Computed values

compound  symmetry  functional  result  observed
rhombohedral TlAgTe2  R-3m, no. 166  DFT-PBE  energy of formation -0.08 eV/atom  TlAgTe2 (I-4m2): formation enthalpy = -71.51 kJ/mol (298 K, EMF)
orthorhombic LuNiIn4  Cmcm, no. 63  DFT-r2SCAN  calculated band gap 0.00 eV  -
orthorhombic Na4CuAgSb2  Amm2, no. 38  r2SCAN+rVV10  density-of-states mass of the electrons 0.42 mₑ; electron mass in the lightest direction 0.20 mₑ; electron mass in the heaviest direction 0.72 mₑ; electrons' distance to the next band at their edge 0.11 eV; density-of-states mass of the holes 0.61 mₑ; hole mass in the lightest direction 0.44 mₑ  -
NbHS2  P63/mmc  r2SCAN+D4  volume 15.4 Å³/atom  -
NaLiBe2F6  Pbca  DFT-HSE06  calculated least direct gap 10.10 eV  -
Na2BaPb  F-43m  BEEF-vdW  energy of formation -0.26 eV/atom  -
tetragonal BaCuSeF  P4/nmm, no. 129  DFT-HSE06  net moment 0.00 μB/atom  -
trigonal Cu2MgTe2  P-3m1, no. 164  DFT-PBE  density 6.06 g/cm³; energy above competing phases 103 meV/atom; cohesive energy 2.95 eV/atom  -
Fe3Sn2Ge  P6/mmm  DFT-r2SCAN  volume 17.3 Å³/atom  -
hexagonal YNiPt4  P-6m2, no. 187  DFT-r2SCAN  net moment 0.00 μB/atom  -
InSe  C2/m  r2SCAN+rVV10  density-of-states mass of the electrons 0.19 mₑ; electron mass in the lightest direction 0.16 mₑ; electron mass in the heaviest direction 0.28 mₑ; electrons' distance to the next band at their edge 0.69 eV; density-of-states mass of the holes 1.51 mₑ; hole mass in the lightest direction 0.38 mₑ  InSe (hexagonal): hole mass = 0.5 m_e (in the basal plane); InSe (phase not stated): electron mass = 0.143 m_e
tetragonal LiGaH4  I4_1, no. 80  DFT-r2SCAN  volume 11.0 Å³/atom  -